AgP2BiSe6, 2D form | DFT (PBE) (remark: doubtful) | conduction band minimum below the vacuum level 4.28 eV
MnP-type ZrTe | DFT (LDA) | V/N 23.5 Å³/atom [observed: volume 24.20 Å³/atom (293 K, diffraction)]
FeCoB [Pbcm], (010) surface, 10.1 Å film | DFT (PBE) | mean nearest-neighbor separation 2.059 angstrom | film thickness (nucleus to nucleus) 9.058 angstrom | smallest interatomic separation 1.869 angstrom
NbTi3C4 [R-3m], N substituting for C (next to 6 Ti), 1 in 16 | DFT (PBE) | substitutional energy -1.81 eV
1T-SnSSe | DFT (LDA) | V/N 23.2 Å³/atom
Al5P3As2 [R3m], Ge substituting for As (site 1 of 2), 1 in 8 | DFT (PBEsol) (remark: doubtful: the moment doesn't fit the electron count, so bands are partly filled on this k-mesh) | total spin magnetic moment of the cell 0.556 μB | maximum local spin moment 0.124 μB
B1 MgO, (110) surface plane, 14.9 Å thick film | DFT (PBE) | ionisation energy 4.34 eV [observed: MgO (Fm-3m): ionisation energy 9.1 eV (UPS)]
InZnScO4 [R3m, No. 160], neutral Sc-on-In antisite, 28-atom supercell | DFT (PBE) | average outward relaxation of the first-neighbor shell around the defect -0.050 angstrom | largest displacement magnitude among host-lattice atoms 0.058 angstrom
ordered Ge0.5Si0.5O2 [P21/c, No. 14], (010) surface plane, 8.7 Å thick film | PBE0@PBE | theoretical lowest direct bandgap 5.548 eV
ordered Ge0.25Si0.75 [P3m1, No. 156], neutral missing Si atom (site 6 of 12), 48-site supercell, μ_Si at the Si-rich limit | DFT (r2SCAN) | E_f 3.79 eV
rock-salt CaO, (001) surface plane, 4.8 Å thick film | DFT (PBE) | conduction band minimum below the vacuum level 1.34 eV [observed: CaO (Fm-3m): electron affinity 1 eV]
Pt2Pd3 [C2/m] | DFT (PBEsol) | average distance from Pd to its 12 nearest neighbors 2.749 angstrom
gamma-Y2Si2O7 [P21/c, No. 14] | HSE06@PBE | theoretical lowest direct bandgap 6.843 eV
β-Sn3N4 | PET-OMat-S+D3(BJ) (machine-learned potential) | ΔEf 0.16 eV/atom
Fe2P-type BaCl2, (10-10) surface plane, 20.8 Å thick film | DFT (PBE) | conduction band minimum below the vacuum level 2.20 eV
BaSrTi2O6 [Fm-3m] | rigid-ion Morse (force field) (remark: doubtful: the cell and its end members may not have kept one structure) | energy relative to the composition-weighted average of SrTiO3 and BaTiO3 in their I4/mcm forms 5.880 meV atom⁻¹